Computed values

Task: estimate the DFT-PBE result for the (010) surface plane of orthorhombic cadmium orthosilicate (Cd2SiO4) (space group No. 55) (film 14.6 angstroms in thickness).
Answer: electron affinity 4.65 eV

Task: estimate the DFT-PBEsol result for the (100) surface plane of orthorhombic zirconium titanate (ZrTiO4) (space group No. 31) (film 5.8 angstroms in thickness).
Answer: electron affinity 3.44 eV

Task: estimate the DFT-HSE06 result for the monoclinic SnGeSb2Te5(010) surface (space group No. 8) (film 6.1 angstroms in thickness).
Answer: electron affinity 3.76 eV

Task: estimate the DFT-PBEsol result for the wurtzite boron phosphide(10-10) surface (space group No. 186) (film 5.5 angstroms in thickness).
Answer: electron affinity 4.59 eV

Experimentally, the (10-10) surface of ZnO (P63mc) has an electron affinity of 4.6 eV ((10-10) face).
Task: estimate the DFT-PBE result for the wurtzite zinc(II) oxide(10-10) surface (film 5.7 angstroms in thickness).
Answer: electron affinity 4.55 eV

Task: estimate the DFT-PBEsol result for a (11-20) surface slab of ZnSiAsSb (around 8 Å in thickness, indices relative to the ordered structure's axes, outermost As exchanged for P).
Answer: electron affinity 4.61 eV

Q: What does DFT-PBE give for the rhombohedral Na2TaNbO6(11-20) surface (space group No. 148) (film 11.1 angstroms in thickness)?
A: The electron affinity is 3.60 eV.

Task: estimate the DFT-r2SCAN result for the antifluorite magnesium germanide(111) surface (space group No. 225) (film 14.7 angstroms in thickness).
Answer: electron affinity 2.60 eV